First-principles data

- TiAl3-type Pd₃In in I4/mmm, no. 139, +2% equibiaxial strain in (110): r2SCAN cell length a 4.122 angstrom, unit-cell edge length c 7.672 angstrom, calculated density 11.07 g/cc, mean nearest-neighbour distance 2.816 angstrom, shortest Pd nearest-neighbour distance 2.816 angstrom, largest Pd–ligand distance in the first coordination shell 2.974 angstrom; vs expt.: unstrained Pd3In (I4/mmm): a = 4.1, c = 7.476 Å
- rhombohedral Ti₂CSn in R3̄m, no. 166: r2SCAN intrinsic resistivity at 300 K 20.4 μΩ-cm
- 2H-silicon, ε_[0001] = -1%, uniaxial: PET-MAD-S 1.6 (machine-learned potential) (remark: without LO-TO splitting) highest optical phonon frequency at Γ 515 cm⁻¹; vs expt.: unstrained Si (4-layer polytype, P63/mmc): highest zone-centre phonon 516 cm⁻¹ (powder, Raman at room temperature)
- trigonal GeSi₃ in P3̄m1, no. 164: M11 computed minimum direct band gap 5.175 eV